First-principles data

At the r2SCAN meta-GGA level, AgAuTe (No. 14) shows a magnetic moment per atom of 0.00 μB/atom.
When AsGa (F-43m) is measured, the thermal conductivity is 0.46 W/(cm K) (high resistivity). At the Boltzmann equation in r2SCAN level, AsGa shows a proportion of κ_L due to wave-like phonon tunnelling at 300 K (Boltzmann equation, r2SCAN) of 0.00 %, a ratio of largest to smallest principal lattice thermal conductivity at 300 K from the phonon Boltzmann equation at the r²SCAN level of 1.00, a lowest directional κ_L at 300 K (r2SCAN, phonon BTE) of 44.30 W m⁻¹ K⁻¹, a mean phonon Γ/ω at 300 K (r2SCAN BTE) of 0.50 % and an average lattice thermal conductivity at 300 K (r2SCAN) of 44.3 W m⁻¹ K⁻¹.
At the r2SCAN+rVV10 level, AuGeTe (No. 156) shows a magnetic moment per atom of 0.00 μB/atom.
According to r2SCAN meta-GGA, NaCl-type HoS has a formation energy per atom of -2.24 eV per atom.
At the r2SCAN+U+rVV10 level, Ca2CuO8P2 (No. 12) shows a strongest IR peak position of 942 cm^-1, a maximum IR mode intensity of 2037 km/mol per formula unit, a total IR intensity per unit volume of 46.64 km/mol per Å³, an IR intensity ratio I_max/ΣI of 27 % and a highest Γ-point phonon frequency without LO–TO splitting of 1132 cm^-1.
At the r2SCAN meta-GGA level, CaCe2N3 (No. 194) (remark: the magnetic order is undecided) shows a largest local moment of 0.41 μ_B, a saturation magnetic polarisation J_s of 0.00 T, an abs((N_↑ − N_↓)/(N_↑ + N_↓)) at E_F of 0.00 % and an energy of the lowest non-ferromagnetic order relative to the ferromagnetic state of 0.0 meV per magnetic atom.
At the the Boltzmann equation for a metal (on r2SCAN's electron-phonon coupling, with PBEsol's spin-orbit correction) level, W2C (P-31m) shows an electron MFP at 300 K (r²SCAN, incl. SOC correction if any) of 2.0 nm, a resistivity due to phonon scattering at 300 K, calculated with the r2SCAN functional and any correction for spin-orbit interaction of 60.71 μΩ·cm, a line resistivity at 8 nm linewidth and 300 K (square cross-section, r2SCAN with any spin-orbit coupling correction) of 67.8 μΩ·cm, a r2SCAN Drude scattering time τ of electrons at 300 K, including any SOC correction of 4.0 fs, a ratio of the resistivity along the least conductive direction to that along the most conductive of 1.11 and an e-ph-limited resistivity at 300 K, minimised over current direction of 56.72 μΩ·cm.
According to r2SCAN meta-GGA, CaIrSi3 (I4mm) has a bulk resistivity at room temperature of 33.1 μΩ·cm.
According to HSE06 hybrid DFT, S2Sc2Te (No. 70) has a computed bandgap of 0.68 eV.
According to r2SCAN+rVV10, with independent particles, Bi4Te3 (R-3m) has a thin-film extinction coefficient (k) at λ = 193 nm of 1.10 and a n_film(193 nm) of 1.24.
At the r2SCAN meta-GGA level, Cu2PtSc (No. 139) shows a theoretical density of 10.57 g cm⁻³, an energy relative to the most stable decomposition products of 40 meV per atom, a cohesion energy of 4.99 eV per atom and a density of states at the Fermi energy of 0.40 per eV per atom.
When CuNbO3 (C2/m) is measured, the smallest direct gap is 2.09 eV (powder, diffuse reflectance) and the band gap is 2.0 eV (monoclinic). According to HSE06 hybrid DFT, CuNbO3 (No. 12) has a computed smallest valence-to-conduction band separation at the same k-point of 2.25 eV and a computed electronic band gap E_g with SOC included of 2.20 eV.
At the the RPA on the rivals' mixture (on r2SCAN's orbitals) level, MoZn7 (No. 225) shows a ΔE_RPA relative to the competing phase mixture of -12 meV per atom.
At the phonons at Γ and the response to a field (r2SCAN+rVV10) level, In5S6Tl (No. 11) shows a low-frequency dielectric constant used as input to AMSET of 20.2 and an effective PO phonon energy ħω_PO of 21 meV.
According to r2SCAN meta-GGA, NbO12Sb6 (No. 148) has an elastic shear modulus of 13 GPa and an E of 34 GPa.
According to G0W0@r2SCAN, MgPd2Si (Cmcm) has a G0W0 electron lifetime at 2 eV of 11.1 fs, a G0W0 electron inelastic scattering length at 2 eV of 8.4 nm, a G0W0 electron inelastic scattering length at 5 eV of 2.5 nm, an inelastic lifetime τ of 2 eV holes in the G0W0 approximation of 12.7 fs and a G0W0 hole inelastic mean free path at 2 eV of 4.8 nm.